Simulation summary

formula, symmetry, method, remark, result, lab value
LaScSn, I4/mmm, r2SCAN meta-GGA, -, "free-carrier plasma frequency 1.82 eV; rms electron group velocity at EF 2.60 ×10⁵ m/s; electrical resistivity times electron MFP 41.5 ×10⁻¹⁶ Ω m²; ωp,min 1.30 eV; maximum plasma frequency 2.03 eV; product of resistivity and electron mean free path along the most favourable axis 33.5 ×10⁻¹⁶ Ω m²", -
BiTeCl, P63mc, r2SCAN+rVV10, -, G-modulus 12.7 GPa; Young's modulus E 32.4 GPa; Poisson's ratio (μ) 0.27; density 6.23 g/cm3; bulk modulus (K) 21.4 GPa; universal anisotropy index A^U 0.75, "bulk modulus = 29 GPa (hexagonal layered low-pressure phase, high-pressure powder XRD)"
Au2AgGa, P4/mmm, r2SCAN meta-GGA, -, average Bader volume of Au 19.9 Å^3; average Bader volume of Ag 16.4 Å^3; average Bader volume of Ga 12.2 Å^3, -
Li2AgRuCl8, P2/m, r2SCAN meta-GGA, -, energy offset ΔE to the next same-spin valence band 0.34 eV, -
Ba2NiF6, Cmce, r2SCAN+U, -, electron effective mass along b 5.1 m₀; electron effective mass along the c axis 5.1 m₀, -
LaMnSiN, P4/nmm, r2SCAN meta-GGA, "metallic, and in good metals electrons carry most of the heat", Pugh's ductility index (B/G) 1.49; P-wave velocity VP 5.77 km/s; shear wave velocity 3.44 km/s; average acoustic velocity 3.80 km/s; Debye temperature TD 448 K; glass limit of κ_lat 1.1 W m-1 K-1, -
Sr4SnBi, P4/mmm, r2SCAN meta-GGA, -, unscreened free-carrier plasma energy ħω_p 2.27 eV; lowest plasmon frequency 0.75 eV; width of the transparent window on the high-energy side of the plasmon 0.55 eV; percentage of solar radiation absorbed by an opaque slab 69 %; daylight transmittance of a 10 nm film 47 %; bandwidth of hyperbolic dispersion 0.00 eV, -
SrLa2Ga4, Immm, r2SCAN meta-GGA, -, Sr 4d partial density of states at the Fermi level per eV per Sr atom 0.38; La 5d partial density of states at the Fermi level per eV per La atom 0.79; La 4f partial density of states at the Fermi level per eV per La atom 0.064; Ga 4s partial density of states at the Fermi level per eV per Ga atom 0.015; Ga 4p partial density of states at the Fermi level per eV per Ga atom 0.32, -
SrCaZnSbAs, Cmc21, r2SCAN+rVV10, -, formation enthalpy -1.03 eV/atom, -
C14H10O2, P-1, r2SCAN+rVV10 shifted to the HSE06 gap, -, "refractive index n at 50° from [100] (λ = 589 nm) 1.53; n (λ = 589 nm, E at 40° to c) 2.11; 589 nm refractive index along an indicatrix axis inclined at 36° to b 2.21", -
Ce3ZnS6, Cmc21, r2SCAN meta-GGA, -, electronic DOS at the Fermi energy 1.42 per eV per atom, -
NbSbO4, P-1, r2SCAN meta-GGA, -, volume 13.9 Å3/atom, NbSbO4 (Pna21): volume = 13.47 Å³/atom (diffraction)
Ra2UO4, Pbam, r2SCAN+U, -, mean Bader charge on radium atoms 1.56 e; mean Bader charge on uranium atoms 2.50 e; mean Bader charge on oxygen atoms -1.40 e, -
LiY(CN2)2, Pbcn, r2SCAN meta-GGA, -, yttrium 4d occupation number per atom 1.3; occupied Y 4d band center relative to the valence band maximum -3.89 eV; carbon 2p occupation number per atom 1.9; occupied C 2p band center relative to the valence band maximum -4.67 eV; nitrogen 2p occupation number per atom 4.0; occupied N 2p band center relative to the valence band maximum -3.14 eV, -
IrIBr6, C2/m, r2SCAN+rVV10, -, bandwidth of hyperbolic dispersion 0.42 eV; average imaginary part of the interband relative permittivity (800–2500 nm) 4.0, -
AuSbF6, Fm-3m, r2SCAN meta-GGA, -, density 4.31 g/cm3, -
WFe2Ni, I-4m2, r2SCAN meta-GGA, -, CIELAB lightness L* 80; CIELAB red-green coordinate a* 1; b* (CIELAB color) -3; C*ab 3, -
FeP4O12, Pnma, r2SCAN+U, -, formation enthalpy -2.13 eV/atom, -
ZrRhPtIn, I-4m2, r2SCAN meta-GGA, -, unscreened free-carrier plasma energy ħω_p 2.14 eV; smallest principal Drude plasma energy ħω_p 1.72 eV; lowest plasmon frequency 13.67 eV; percentage of solar radiation absorbed by an opaque slab 47 %; daylight transmittance of a 10 nm film 17 %; bandwidth of hyperbolic dispersion 0.00 eV, -
LiCaSbCl6, P-31c, r2SCAN+rVV10, -, E_above_hull 55 meV per atom; E_coh 3.45 eV/atom; density 2.85 g/cm3; ΔHf (incl. SOC) -1.837 eV/atom, -
FeRh8, I4/mmm, r2SCAN meta-GGA, -, Vzz(Fe) 0.16 ×10²¹ V/m²; η of the EFG at Fe 0.00, -
La3Ni2IrZn3, P-62m, r2SCAN meta-GGA, -, Vzz(La) 8.07 ×10²¹ V/m²; η of the EFG at La 0.50; absolute value of eQV_zz/h at the lanthanum nucleus 40.2 MHz; position of the highest-frequency peak in the lanthanum NQR spectrum 8.39 MHz; Vzz(Ni) 5.44 ×10²¹ V/m²; η of the EFG at Ni 0.00, -
Pb4Sn3WO13, R3m, r2SCAN meta-GGA, -, distance between the nearest tungsten and oxygen atoms 1.89 angstrom; distance between the nearest tin and oxygen atoms 2.04 angstrom; distance between the nearest lead and oxygen atoms 2.28 angstrom, -
Sc2AlSi2, C2/m, r2SCAN meta-GGA, -, calculated band gap 0.00 eV, -